DFT results

CsLiTeO4 (I-4), (100) surface, film thickness 15.1 Å by HSE06@PBE => theoretical smallest direct gap 4.406 eV
corundum-type In2O3, (0001) surface, film thickness 14.6 Å by revPBE => theoretical smallest direct gap 1.390 eV; vs expt.: bulk In2O3 (bixbyite, Ia-3): band gap 2.9 eV (direct)
TiGeO4 (Cmmm), (010) surface, film thickness 16.3 Å by revPBE => theoretical smallest direct gap 1.094 eV
ordered In0.5Ga0.5Se (P3m1), nanosheet, 1L by r2SCAN+D3(BJ) => theoretical smallest direct gap 2.098 eV
ZnWO4, (001) slab, thickness: approx. 7 Å by HSE06 => theoretical smallest direct gap 3.479 eV
Bi4Sb2Te9 (C2/m), nanosheet, 1L by HSE06 => theoretical smallest direct gap 1.397 eV
rutile HfO2 (P42/mnm), (100) surface, film thickness 12.0 Å by r2SCAN => theoretical smallest direct gap 4.678 eV; vs expt.: bulk HfO2 (monoclinic, P21/c): smallest direct gap 5.61 eV (powder, 300 K, diffuse reflectance)
4H-SnS2 by rSCAN => theoretical smallest direct gap 1.878 eV; vs expt.: SnS2 (CdI2 type (C6), P-3m1): smallest direct gap 2.88 eV (direct transition, optical absorption)
Sn2PtS3Se3 (Cm), sheet, 2 layers by HSEsol => theoretical smallest direct gap 1.657 eV
PbSn2O3 (P21/m), sheet, 2 layers by r2SCAN+rVV10 => theoretical smallest direct gap 2.201 eV
monoclinic InSe (C2/m), sheet, 1 layer by r2SCAN+D3(BJ) => theoretical smallest direct gap 2.423 eV; vs expt.: bulk InSe (rhombohedral, R3m): smallest direct gap 1.35 eV
InAl2N3 (P3m1), (11-20) surface, film thickness 9.8 Å by PBE => theoretical smallest direct gap 1.133 eV
Mg4Sb2O (I4/mmm) by HSEsol => theoretical smallest direct gap 1.460 eV
orthorhombic BaCl2 (Pnma), (001) surface, 9.4 Å film by HSE06@PBE => theoretical smallest direct gap 6.570 eV
BN (F-43m), (110) surface, film thickness 7.7 Å by LDA => theoretical smallest direct gap 2.907 eV; vs expt.: BN (hexagonal (layered), P63/mmc): smallest direct gap 6.42 eV (film, 300 K, photocurrent excitation spectroscopy)
MgHg2S3 (P3m1), (11-20) surface, film thickness 8.2 Å by WC => theoretical smallest direct gap 1.355 eV
LiBiBr4 (C2/m) by PBE+D3(BJ) => theoretical smallest direct gap 2.553 eV
4H-SiC, (10-10) surface, H-capped slab of thickness 8.0 Å by PBE => theoretical smallest direct gap 2.744 eV; vs expt.: bulk SiC (3C, F-43m): smallest direct gap 5.8 eV (X5v-X1c critical point transition, assigned with band calculation, reflectivity)
SiO2 (Cc), (010) surface, film thickness 4.3 Å by HSE06@PBE => theoretical smallest direct gap 7.413 eV; vs expt.: bulk SiO2 (P42/mnm): optical gap 8.75 eV (single crystal, 290 K, optical absorption threshold)
ZrS2 (P21/c), (001) surface, film thickness 6.2 Å by HSE06@PBE => theoretical smallest direct gap 2.201 eV
HfSe2 (P63/mmc), nanosheet, 1L by LDA => theoretical smallest direct gap 1.168 eV; vs expt.: bulk HfSe2 (1T, P-3m1): smallest direct gap 2.02 eV (reflectivity)
zinc-blende CdTe (F-43m), (110) surface, 11.5 Å film by HSE06@PBE => theoretical smallest direct gap 2.014 eV; vs expt.: bulk CdTe (sphalerite, F-43m): band gap 1.5 eV (at Γ)
ilmenite-type MgGeO3 (R-3) by HSE06@PBE => theoretical smallest direct gap 5.827 eV; vs expt.: MgGeO3 (Pbca): optical gap 5.68 eV (polycrystal, 295 K, diffuse reflectance)
Cs2SnBr2I4 (Imm2), (110) surface, film thickness 6.9 Å by HSE06@PBE => theoretical smallest direct gap 1.685 eV; vs expt.: Cs2SnBr2I4 (alloy, Fm-3m): band gap 1.4 eV (film, from diffuse reflectance spectra)